Compound	Space group	System	observed	Method	Result
monoclinic BiGa$_3$InNa$_3$KSb$_{15}$	Pm	temperature: 300	-	r²SCAN+rVV10	r2SCAN BTE lattice thermal conductivity along c at 300 K 0.31 W/mK
TiO2	C2/m	temperature: 300	TiO2 (rutile, P42/mnm): thermal conductivity 0.12 W/(cm K) (along c, 288 K)	r2SCAN	r2SCAN BTE lattice thermal conductivity along c at 300 K 8.42 W/mK
triclinic ReSeS	P$\bar{1}$	temperature: 300	-	r²SCAN+rVV10	r2SCAN BTE lattice thermal conductivity along c at 300 K 5.43 W/mK
rhombohedral SnGeTe$_2$	R3m	temperature: 300	-	r²SCAN+rVV10	r2SCAN BTE lattice thermal conductivity along c at 300 K 1.39 W/mK
rhombohedral indium gallium telluride (InGaTe$_2$)	R3m	temperature: 300	-	r²SCAN+rVV10	r2SCAN BTE lattice thermal conductivity along c at 300 K 1.29 W/mK
double perovskite MgLa$_2$GeO$_6$	-	temperature: 300	-	r2SCAN	r2SCAN BTE lattice thermal conductivity along c at 300 K 3.71 W/mK
chalcopyrite GaCuTe$_2$	I$\bar{4}$2d	temperature: 300	thermal conductivity 0.064 W/(cm K), or 6.4 W/(m K) (chalcopyrite)	r2SCAN	r2SCAN BTE lattice thermal conductivity along c at 300 K 11.84 W/mK
pyrite-type CdS2	Pa-3	temperature: 300	-	r²SCAN+rVV10	r2SCAN BTE lattice thermal conductivity along c at 300 K 3.07 W/mK
K3V5O14	P-1	temperature: 300	-	r²SCAN+rVV10	r2SCAN BTE lattice thermal conductivity along c at 300 K 0.61 W/mK
cubic barium calcium silicide (BaCaSi)	F$\bar{4}$3m	temperature: 300	-	r²SCAN+rVV10	r2SCAN BTE lattice thermal conductivity along c at 300 K 3.78 W/mK
rhombohedral InZnPS	R3m	temperature: 300, grain: 20	-	r²SCAN+rVV10	r2SCAN BTE lattice thermal conductivity along c at 300 K 16.90 W/mK
BaMg4SnSb2	R-3m	temperature: 300	-	r2SCAN	r2SCAN BTE lattice thermal conductivity along c at 300 K 4.51 W/mK
RaSiO3	P63/mmc	temperature: 300	-	r2SCAN	r2SCAN BTE lattice thermal conductivity along c at 300 K 46.36 W/mK
Ba3TeO6	P21/c	temperature: 300	-	r2SCAN	r2SCAN BTE lattice thermal conductivity along c at 300 K 0.57 W/mK
tetragonal platinum selenide (PtSe)	P4$_2$/mmc	temperature: 300	-	r2SCAN	r2SCAN BTE lattice thermal conductivity along c at 300 K 34.51 W/mK; r2SCAN isotope effect P = (κ$_{pure}$ − κ$_{nat}$)/κ$_{nat}$ on the lattice thermal conductivity at 300 K 2.6 %
sillimanite (Al$_2$SiO$_5$)	Pnma	temperature: 300	thermal conductivity 9.11 W/(m K) (sillimanite, 298 K)	r2SCAN	r2SCAN BTE lattice thermal conductivity along c at 300 K 28.50 W/mK
orthorhombic barium tin sulfide (Ba$_3$SnS)	Pnma	temperature: 300	-	r²SCAN+rVV10	r2SCAN BTE lattice thermal conductivity along c at 300 K 0.79 W/mK
orthorhombic AlAsO$_4$	Cmmm	temperature: 300	-	r2SCAN	r2SCAN BTE lattice thermal conductivity along c at 300 K 69.10 W/mK
MnAlSi	I4mm	temperature: 300, grain: 20	-	r²SCAN+rVV10	r2SCAN BTE lattice thermal conductivity along c at 300 K 33.25 W/mK
trigonal Te$_3$S	P3$_1$21	temperature: 300	-	r²SCAN+rVV10	r2SCAN BTE lattice thermal conductivity along c at 300 K 1.77 W/mK
monoclinic HfLu$_4$Ge$_2$O$_{12}$	C2/m	temperature: 300	-	r2SCAN	r2SCAN BTE lattice thermal conductivity along c at 300 K 11.75 W/mK
monoclinic Na$_2$GeSi$_3$P$_6$	C2	temperature: 300	-	r2SCAN	r2SCAN BTE lattice thermal conductivity along c at 300 K 0.50 W/mK
BeGeN2	I-42d	temperature: 300	-	r2SCAN	r2SCAN BTE lattice thermal conductivity along c at 300 K 88.37 W/mK
tetragonal Cu2Te4TiZn	P-42m, tetragonal	temperature: 300	-	r2SCAN	r2SCAN BTE lattice thermal conductivity along c at 300 K 5.03 W/mK
2H-MoSe$_2$	-	temperature: 300	thermal conductivity 2.5 W/(m K) (along c, 295 K, time-domain thermoreflectance)	r²SCAN+D4	r2SCAN BTE lattice thermal conductivity along c at 300 K 2.24 W/mK
PtSnO4	P2/m	temperature: 300	-	r2SCAN	r2SCAN BTE lattice thermal conductivity along c at 300 K 21.60 W/mK
hexagonal sodium magnesium silicide (Na$_2$MgSi)	P6$_3$/mmc	temperature: 300	-	r²SCAN+rVV10	r2SCAN BTE lattice thermal conductivity along c at 300 K 2.29 W/mK
MgNb6O16	P-1	temperature: 300	-	r2SCAN	r2SCAN BTE lattice thermal conductivity along c at 300 K 3.20 W/mK
HgZnSe2	Pna21	temperature: 300	-	r2SCAN	r2SCAN BTE lattice thermal conductivity along c at 300 K 0.79 W/mK
GaAsO4	Cmmm	temperature: 300, grain: 20	-	r2SCAN	r2SCAN BTE lattice thermal conductivity along c at 300 K 41.18 W/mK
cubic Au$_4$Ba$_8$AsP$_3$	Pm$\bar{3}$m	temperature: 300	-	r²SCAN+rVV10	r2SCAN BTE lattice thermal conductivity along c at 300 K 1.14 W/mK
monoclinic lead molybdenum oxide (PbMoO$_4$)	P2$_1$/c	temperature: 300	PbMoO4 (I41/a): thermal conductivity 1.5 W/(m K) (along c)	r2SCAN	r2SCAN BTE lattice thermal conductivity along c at 300 K 0.72 W/mK